First-principles data

At the HSEsol level, NaLiB2C2 [Pmm2] shows a volume of 8.6 Å³ per atom.
According to HSE, orthorhombic CsO4I has a volume of 22.5 Å³ per atom. When CsO4I (Pnma) is measured, the volume is 21.20 Å³/atom (diffraction).